First-principles data

At the DFT (PBEsol) level, neutral Cd on the Hg site in CdHgS2 (I-42d, No. 122) (32-atom cell) shows a calculated largest gap near EF of 0.297 eV and a calculated energy separation between the highest filled and lowest empty states of 0.297 eV.
At the HSE06 hybrid DFT level, Sb at the Mo position in scheelite-type barium molybdate (I41/a, No. 88) (1 in 8) shows a calculated largest gap near EF of 4.735 eV, a calculated energy separation between the highest filled and lowest empty states of 0.502 eV, a net spin magnetic moment per cell of 1 Bohr magnetons and a maximum site-projected spin moment of 0.205 Bohr magnetons. As measured, undoped BaMoO4 (I41/a) has a band gap of 4.43 eV (Urbach fit of absorption edge).
According to DD-RSH-CAM, Co at the Al position in AgCd2AlTe4 (I-42m, No. 121) (1 in 4) has a calculated largest gap near EF of 1.572 eV, a calculated energy separation between the highest filled and lowest empty states of 0.000 eV, a net spin magnetic moment per cell of 2 Bohr magnetons and a maximum site-projected spin moment of 2.700 Bohr magnetons.
At the DFT (PBEsol) level, Co at the Be position in zinc-blende beryllium selenide (F-43m, No. 216) (1 in 16) (remark: doubtful) shows a calculated largest gap near EF of 1.135 eV. Measurements on undoped BeSe (F-43m) find a band gap of 4.2 eV.
According to HSE06 hybrid DFT, neutral S on the Se site in Pb4S3Se (Fmm2, No. 42) (32-atom cell) has a calculated largest gap near EF of 0.711 eV and a calculated energy separation between the highest filled and lowest empty states of 0.711 eV.
According to r2SCAN meta-GGA, a neutral Si-on-Mg antisite in MgCu2SiS2Se2 (C2) (32-atom cell) has a calculated largest gap near EF of 0.229 eV and a calculated energy separation between the highest filled and lowest empty states of 0.229 eV.
At the HSE06 hybrid DFT level, P at the S position (site 1 of 3) in Cd5Zn3S3Se5 (P3m1, No. 156) (1 in 9) shows a calculated largest gap near EF of 1.558 eV and a calculated energy separation between the highest filled and lowest empty states of 0.000 eV.
At the rVV10 level, P at the Se position (site 3 of 4) in WMo3Se8 (P-6m2, No. 187) (3.12% P) shows a calculated largest gap near EF of 0.337 eV and a calculated energy separation between the highest filled and lowest empty states of 0.000 eV.
According to HISS, AgCrTiS4 (I212121, No. 24) has a calculated largest gap near EF of 0.941 eV, a calculated energy separation between the highest filled and lowest empty states of 0.941 eV and a maximum site-projected spin moment of 2.951 Bohr magnetons.
According to HSE06 hybrid DFT, Ag at the Cd position (site 3 of 3) in Cd5Se3Te2 (I-4m2, No. 119) (1 in 15) has a calculated largest gap near EF of 1.057 eV and a calculated energy separation between the highest filled and lowest empty states of 0.000 eV. Experimentally, CdSe0.6Te0.4 (hexagonal, P63mc) has a band gap of 1.55 eV (film, optical absorption).
According to r2SCANh, K at the Sr position in strontium dialuminate (C2/c, No. 15) (1 in 4) has a calculated largest gap near EF of 4.355 eV, a calculated energy separation between the highest filled and lowest empty states of 1.265 eV, a net spin magnetic moment per cell of 1 Bohr magnetons and a maximum site-projected spin moment of 0.485 Bohr magnetons. When SrAl4O7 (C2/c) is measured, the optical gap is 5.11 eV (powder, doped with 15% Dy3+, combustion synthesis, UV absorption).
According to GW (G₀W₀@HSE06), Ag at the Zr position in t-zirconia (12.5% Ag) has a calculated largest gap near EF of 3.080 eV and a calculated energy separation between the highest filled and lowest empty states of 1.775 eV. In the lab, undoped ZrO2 (tetragonal, P42/nmc) shows a band gap of 5.8 eV.
According to HSE06+D3(BJ), a neutral Hf vacancy (site 2 of 3) in Hf3ZrS6Se2 (P3m1, No. 156) (48-atom cell) has a calculated largest gap near EF of 1.245 eV and a calculated energy separation between the highest filled and lowest empty states of 1.245 eV.
According to DD-r2SCANH, Sc4InAlN6 (P2/m, No. 10) has a calculated largest gap near EF of 2.033 eV and a calculated energy separation between the highest filled and lowest empty states of 2.033 eV.
At the HSE06 hybrid DFT level, Te3Se8IO3 (P1, No. 1) (far pair) shows a calculated largest gap near EF of 1.152 eV and a calculated energy separation between the highest filled and lowest empty states of 1.152 eV.
According to DFT (PBEsol), the neutral P self-interstitial in In2Al3P4Sb (Cm, No. 8) (30-atom cell) has a calculated largest gap near EF of 0.889 eV and a calculated energy separation between the highest filled and lowest empty states of 0.000 eV.
According to r2SCAN meta-GGA, Sn at the Sb position in InGa3P3Sb (Pmm2, No. 25) (1 in 4) has a calculated largest gap near EF of 0.411 eV and a calculated energy separation between the highest filled and lowest empty states of 0.000 eV.
According to revPBE0+SOC, Ge substituting for O (site 2 of 3) in BaNb2O6 (Pbam) (1 in 24) has a calculated largest gap near EF of 2.435 eV and a calculated energy separation between the highest filled and lowest empty states of 2.155 eV. As measured, undoped BaNb2O6 (C2221) has a band gap of 3.77 eV (powder, diffuse reflectance).
At the HSE06 hybrid DFT level, As at the P position in Al5P2Sb3 (I-4m2, No. 119) (1 in 10) shows a calculated largest gap near EF of 1.307 eV and a calculated energy separation between the highest filled and lowest empty states of 1.307 eV.
According to HSE06 hybrid DFT, Na2NbVS4 (P-6m2) has a calculated largest gap near EF of 0.408 eV and a calculated energy separation between the highest filled and lowest empty states of 0.408 eV.
According to HISS, Ga at the Al position in gahnite (zinc aluminate) (1 in 16) has a calculated largest gap near EF of 7.121 eV and a calculated energy separation between the highest filled and lowest empty states of 7.121 eV.
According to r2SCAN0, FrLiWO4 (I-4, No. 82) has a calculated largest gap near EF of 6.941 eV and a calculated energy separation between the highest filled and lowest empty states of 6.941 eV.
According to HSE06 hybrid DFT, the neutral K self-interstitial in CsKO (C2/m, No. 12) (36-atom cell) (remark: doubtful) has a calculated largest gap near EF of 1.159 eV and a net spin magnetic moment per cell of 1 Bohr magnetons.
At the HSE06 hybrid DFT level, neutral Zr on the Na site in sodium hexafluorozirconate (P-31m, No. 162) (27-atom cell) shows a calculated largest gap near EF of 6.587 eV, a calculated energy separation between the highest filled and lowest empty states of 0.000 eV, a net spin magnetic moment per cell of 3 Bohr magnetons and a maximum site-projected spin moment of 0.746 Bohr magnetons.
At the HSE12 level, Sn3PO4F3 (P1, No. 1) shows a calculated largest gap near EF of 5.240 eV and a calculated energy separation between the highest filled and lowest empty states of 5.240 eV. In experiments on Sn3PO4F3 (R3), the optical gap is 4.31 eV (at room temperature, by diffuse reflectance, on a powder).
At the DD-r2SCANH level, 2H beta-CuCNS shows a calculated largest gap near EF of 4.247 eV and a calculated energy separation between the highest filled and lowest empty states of 4.247 eV. As measured, it has a band gap of 3.6 eV.
At the HSE06 hybrid DFT level, SnSiTe3 (P-1, No. 2) shows a calculated largest gap near EF of 0.370 eV and a calculated energy separation between the highest filled and lowest empty states of 0.370 eV.
According to DFT (PBEsol), Al at the Hg position in CsHg2InSe4 (I222, No. 23) (1 in 8) has a calculated largest gap near EF of 1.051 eV and a calculated energy separation between the highest filled and lowest empty states of 0.000 eV.
At the HSE06 hybrid DFT level, an ultrathin sheet of AuCoF6 shows a calculated largest gap near EF of 3.399 eV, a calculated energy separation between the highest filled and lowest empty states of 3.399 eV and a maximum site-projected spin moment of 3.137 Bohr magnetons.
According to HSE06 hybrid DFT, Cu2Al2Se3Te (C2, No. 5) has a calculated largest gap near EF of 2.112 eV and a calculated energy separation between the highest filled and lowest empty states of 2.112 eV.
At the HSE06 hybrid DFT level, a neutral Ag interstitial in Ag2Te3Mo3O16 (C2) (24-atom cell) shows a calculated largest gap near EF of 2.643 eV and a calculated energy separation between the highest filled and lowest empty states of 0.000 eV. Measurements on undoped Ag2Te3Mo3O16 (C2) find a band gap of 2.85 eV.
At the HSE03 level, a neutral O vacancy (site 1 of 2) in BaSr2Ti3O9 (P-3m1, No. 164) (30-atom cell) (remark: doubtful: the moment doesn't fit the electron count, so bands are partly filled on this k-mesh) shows a calculated largest gap near EF of 2.098 eV, a calculated energy separation between the highest filled and lowest empty states of 0.000 eV, a net spin magnetic moment per cell of 1.549 Bohr magnetons and a maximum site-projected spin moment of 0.189 Bohr magnetons.